Calculated properties

We ran r²SCAN on magnesite (MgCO3) and found that its frequency of the lowest Γ-point optical mode (negative values denote imaginary frequencies) is 218.4 cm-1, its average high-frequency dielectric constant is 2.663, its n∞ (orientational average) is 1.632 and its optical anisotropy Δn (ne − no) is -0.177. As measured, MgCO3 (R-3c) has a refractive index of 1.634 (calcite type, geometric mean of ordinary (twice) and extraordinary indices) and a size of the birefringence of 0.191 (magnesite, at 589 nm, uniaxial negative).
We ran r²SCAN on trigonal ordered In0.5Al0.5Sb in #156 (+1.5% uniaxial strain along [11-20]) and found that its unit-cell parameter a is 4.486 Å, its lattice parameter c is 7.385 Å, its density ρ is 4.922 g/cc, its mean NN distance is 2.720 Å, its shortest Sb–X distance (X in the first shell) is 2.682 Å and its d_max from Sb to its first coordination shell is 2.841 Å.
When tetragonal O1 Sb2 Sr4 in #139 (on the lattice of Ba4Sb2O) is calculated with HSE06@PBE, the calculated minimum direct energy gap is 1.669 eV.
When monoclinic Al1 B1 P2 in #12 (-1% uniaxial strain along [010]) is calculated with rev-vdW-DF2, the average volume per atom is 15.0 Å³/atom.
When Mo2SeTe3 in P3m1 (+1.2% biaxial strain in the (0001) plane) is calculated with rev-vdW-DF2, the average volume per atom is 24.5 Å³/atom.
When tetragonal Mo1 O12 Te3 in #83 is calculated with GGA-PBE, the average volume per atom is 13.4 Å³/atom.
We ran GGA-PBE on rhombohedral C1 Si1 Ta1 V1 in #160 (+1% uniaxial strain along [0001]) and found that its average volume per atom is 13.0 Å³/atom.
When RhAl3 in Pm-3m is calculated with revPBE, the DOS within ~0.2 eV of EF is 0.312 states/eV per atom and the mean Fermi velocity ⟨vF⟩ is 6.061 10⁵ m/s.
When tetragonal F3 Li2 Na1 in #139 (+1% uniaxial strain along [001]) is calculated with GGA-PBE, the average transverse strain is -0.250 %.
When thortveitite-type Mg2As2O7 in #12 (-1.6% uniaxial strain along [100]) is calculated with CHGNet 0.3.0 (machine-learned potential), the average volume per atom is 12.2 Å³/atom. In the lab, unstrained Mg2As2O7 (C2/m) shows a volume of 11.77 Å³/atom (diffraction).
We ran GGA-PBE on Cu2TiPd in P4/mmm and found that its net spin moment is 0.34 μB/atom.
We ran DFT-LDA on orthorhombic O4 Sn3 Zn1 in #65 (remark: doubtful: it includes the strain energy of another functional's geometry) and found that its heat of formation is -1.10 eV atom⁻¹.
When Zr2Ga in I4/mcm (on the lattice of Zr2Ni) is calculated with MACE-MPA-0 (machine-learned potential) (remark: without LO-TO splitting), the ω_max(Γ) is 227 cm-1.
We ran PBEsol+D3 on orthorhombic H2 I1 Li1 O1 in #63 and found that its CBM effective mass is 0.32 m_0.
When hexagonal C7 Pb1 Si4 in #174 (+1.5% uniaxial strain along [1-100]) is calculated with HSE06@PBE, the calculated VBM–CBM gap is 0.68 eV.
We ran GGA-PBEsol on Li2CaSi in P4/mmm (P4/mmm order with 33% unlike pairs) (remark: doubtful) and found that its DOS within ~0.4 eV of EF is 0.539 states/eV per atom.